[CHGNet 0.3.0 (machine-learned potential)] Al₂BaB₂O₇ (R32, #155), ε_biax = -3% in the (0001) plane: cell volume per atom = 15.1 Å³ per atom
[MACE-MPA-0 (machine-learned potential)] ScLa₃O₆ (Cm, #8): cell volume per atom = 16.8 Å³ per atom
[DFT (PBEsol)] ZrRuN2 (R-3m), +1.5% uniaxial strain along [11-20]: cell volume per atom = 10.4 Å³ per atom
[PBEsol+D3(BJ)] zinc-blende ZnSe (F-43m): cell volume per atom = 22.3 Å³ per atom; vs experiment: volume 22.55 Å³/atom (diffraction)
[DFT (r2SCAN)] ordered SnSe₁.₅S₀.₅ (R-3m, #166): cell volume per atom = 26.3 Å³ per atom
[MACE-MPA-0+D3(BJ) (machine-learned potential)] ordered Mg₀.₂₅Cd₀.₂₅Zn₀.₅O (Amm2, #38), +0.75% uniaxial deformation along [010]: cell volume per atom = 13.8 Å³ per atom
[GFN1-xTB (tight binding)] Al6P5As (P3m1): cell volume per atom = 21.5 Å³ per atom
[DFT (PBE)] Sn₈CuAu (C222, #21): cell volume per atom = 26.0 Å³ per atom
[DFT (PBE)] Co2MoSi3 (Pmc21): cell volume per atom = 12.9 Å³ per atom
[optB88-vdW] ZrHfO4 (P-4m2): cell volume per atom = 11.2 Å³ per atom
[vdW-DF2] Ba3Zr2SnO9 (P4/mmm): cell volume per atom = 15.9 Å³ per atom
[DFT (PBEsol)] γ-triphosphorus pentanitride, ε_biax = -2.4% in the (001) plane: cell volume per atom = 8.9 Å³ per atom; vs experiment: unstrained P3N5 (Imm2): volume 9.25 Å³/atom (diffraction)